DFT results

Mg7Sn intermetallic in P-6m2, hexagonal
functional: DFT (r2SCAN)
volume: 22.6 Å³/atom

iron cobalt telluride FeCoTe2 in P-3m1, trigonal
functional: DFT-PBEsol
volume: 16.6 Å³/atom

Sc4PSe3 in Pm-3m
functional: TM
volume: 19.6 Å³/atom

copper telluride Cu3Te2 in P4mm, tetragonal
functional: hybrid DFT (HSE06)
volume: 19.9 Å³/atom

ordered CdSe0.6Te0.4 in R3m, rhombohedral, -1.5% uniaxial deformation along [0001]
functional: DFT-PBEsol
volume: 30.3 Å³/atom

Ag2CdGeTe2Se2 in C2, monoclinic
functional: DFT (r2SCAN)
volume: 29.2 Å³/atom

ordered Hf0.25Zr0.75Ga in Cm, monoclinic
functional: PET-OMAD-S (machine-learned potential)
volume: 18.6 Å³/atom

wurtzite ZnTe in P63mc, +1.2% biaxial strain in the (10-10) plane
functional: DFT (r2SCAN)
volume: 29.0 Å³/atom
experimental value: unstrained ZnTe (P63mc): volume 27.59 Å³/atom (diffraction)

Cs2SrPb2Se4 in C2/m, -1.5% biaxial strain in the (001) plane
functional: DFT-PBEsol
volume: 34.6 Å³/atom

Sr2ZnPAs in Cmc2_1, orthorhombic
functional: PET-OMat-S+D3(BJ) (machine-learned potential)
volume: 25.5 Å³/atom

GaB2NAs2 in P3m1
functional: DFT-PBEsol
volume: 13.1 Å³/atom

Au5In intermetallic in C2/m, monoclinic
functional: DFT-PBEsol
volume: 17.6 Å³/atom